Simulation summary

Task: estimate the r²SCAN result for Cu<sub>3</sub>Pt<sub>2</sub>Co [Cmcm, no. 63] (remark: doubtful).
Answer: volume 13 Å³/atom

In experiments on NaNbO3 (Pbcm), the volume is 11.88 Å³/atom (diffraction).
Task: estimate the r²SCAN result for sodium metaniobate (NaNbO<sub>3</sub>) [P4mm, no. 99].
Answer: volume 12 Å³/atom

Q: What does r²SCAN give for AgCsO<sub>2</sub> [C2/c, no. 15]?
A: The volume is 25 Å³/atom.

Q: What does rev-vdW-DF2 give for Ge2Bi2Se5 [R3m]?
A: The volume is 28 Å³/atom.

Experimentally, unstrained Ga3Nb (I4/mmm) has a volume of 15.69 Å³/atom (diffraction).
Q: What does HSEsol give for TiAl3-type Ga<sub>3</sub>Nb (uniaxial [001] strain of +1.6%)?
A: The volume is 15 Å³/atom.

Task: estimate the GGA-PBEsol result for CuKCl<sub>2</sub> [R-3m, no. 166] ((0001) biaxial strain, ε = +2%).
Answer: volume 36 Å³/atom

Task: estimate the HSE06+D3(BJ) result for PtH<sub>2</sub>Br<sub>2</sub> [Cmmm, no. 65].
Answer: volume 17 Å³/atom

Q: What does r²SCAN give for Zr<sub>4</sub>O [Pm-3m, no. 221]?
A: The volume is 19 Å³/atom.

Q: What does r²SCAN+D4 give for GaBAsSb [P3m1, no. 156]?
A: The volume is 20 Å³/atom.

Task: estimate the r²SCAN+SOC result for Sn<sub>3</sub>ZnRu<sub>4</sub>La<sub>2</sub> [P-4m2, no. 115].
Answer: volume 21 Å³/atom

Q: What does r²SCAN give for ScCu2Si2 [Fmmm]?
A: The volume is 14 Å³/atom.

Measurements on SiSe2 (Ibam) find a volume of 28.25 Å³/atom (diffraction).
Task: estimate the PET-MAD-S 1.6 (machine-learned potential) result for SiSe2 [I-42d].
Answer: volume 26 Å³/atom

Q: What does MACE-MPA-0 (machine-learned potential) give for Ni<sub>4</sub>Nb [I4/m, no. 87]?
A: The volume is 12 Å³/atom.

Q: What does PET-OMAD-S (machine-learned potential) give for AlIn<sub>4</sub>N<sub>5</sub> [I-4m2, no. 119]?
A: The volume is 14 Å³/atom.

Task: estimate the HSE06 result for CaPb4S5 [Immm].
Answer: volume 26 Å³/atom

Q: What does HSE06 give for SnZnCu<sub>2</sub>S<sub>2</sub>Te<sub>2</sub> [Fmm2, no. 42]?
A: The volume is 24 Å³/atom.

Q: What does r²SCAN give for SnCu<sub>4</sub> [I4/m, no. 87]?
A: The volume is 13 Å³/atom.

Q: What does HSE06 give for MgGeP2 [P-4m2]?
A: The volume is 22 Å³/atom.

Task: estimate the PET-OMat-S (machine-learned potential) result for AgAuZr<sub>2</sub> [Cmmm, no. 65].
Answer: volume 20 Å³/atom

When AgGaS2 (I-42d) is measured, the volume is 21.30 Å³/atom (diffraction).
Q: What does AM05 give for chalcopyrite silver gallium disulfide?
A: The volume is 21 Å³/atom.

Task: estimate the vdW-DF-cx result for Al<sub>2</sub>RuHf [F-43m, no. 216].
Answer: volume 16 Å³/atom

Q: What does r²SCAN+SOC give for Bi<sub>2</sub>Te<sub>2</sub>Se [Immm, no. 71]?
A: The volume is 35 Å³/atom.

Q: What does PET-OMat-S (machine-learned potential) give for Sm2ZnAl [Cmmm]?
A: The volume is 25 Å³/atom.

Q: What does r²SCAN+rVV10+SOC give for YAgPb2S4 [P2/m]?
A: The volume is 24 Å³/atom.